Computed values

rhombohedral SnSbTe2Cl (R3m)
functional: r²SCAN+rVV10 with independent particles and HSE06's gap, where absorption reaches 1 per μm
E(α = 1 μm⁻¹): 1.24 eV

rhombohedral Y4BCF (R-3m)
functional: DFT-r2SCAN
current spin polarization P (majority minus minority): 0.0 %
min. plasma freq. over all directions: 0.20 eV
maximum plasma frequency over all directions: 2.14 eV
resistivity–MFP product: 49.4 10⁻¹⁶ Ω m²
minimum ρλ over the transport axes: 33.2 10⁻¹⁶ Ω m²
√⟨v_F²⟩: 2.80 10⁵ m/s

Cs4Br9Cl3 (Pm)
functional: r²SCAN+rVV10
orientation-averaged dn/dp: 63.02 10⁻³ per GPa
highest photoelastic stress coefficient: 166.9 per TPa
max. AOFM for longitudinal acoustic waves: 200.86 10⁻¹⁵ s³/kg
max. Brillouin FOM (n⁷p²/ρv): 2081.3 10⁻⁹ m² s/kg

tetragonal Ni3GaAl3Si2 (I-4m2)
functional: DFT-PBE
formation enthalpy: -0.47 eV atom⁻¹

triclinic Na2As2SeS3 (P1)
functional: DFT-HSE06
calculated VBM–CBM gap: 2.00 eV

triclinic Na3CaW4O7N5 (P1)
functional: DFT-r2SCAN
ion-clamped dielectric constant: 6.86
lowest Γ-point optical vibrational wavenumber: 67 cm^-1
ω_max(Γ) with LO–TO splitting: 1084 cm^-1
total bandwidth of hyperbolic dispersion: 659 cm^-1
wavenumber of the lowest infrared-active vibration: 67 cm^-1

monoclinic Na7Co3Al4O14 (C2/m)
functional: r²SCAN+rVV10
total magnetic moment per atom: 0.00 μB per atom

Mg7Ge4 (P-43m)
functional: r²SCAN, from the Fermi surface
directionally averaged Drude plasma energy: 3.46 eV

WO2Cl2 (Pmc21)
functional: DFT-HSE06
calculated lowest direct bandgap: 3.32 eV
measured: WO2Cl2 (Cc): band gap 2.8 eV (UV-vis diffuse reflectance)

tetragonal cesium platinum iodide (I4mm)
functional: r²SCAN+rVV10
volume per atom: 40.5 Å³ per atom
measured: Cs2PtI6 (Fm-3m): volume 40.73 Å³/atom (diffraction)

cubic CoCuAl2 (Fm-3m)
functional: DFT-r2SCAN
total magnetic moment per atom: 0.00 μB per atom

Sb2O2ICl (P-1)
functional: DFT-r2SCAN
total magnetic moment per atom: 0.00 μB per atom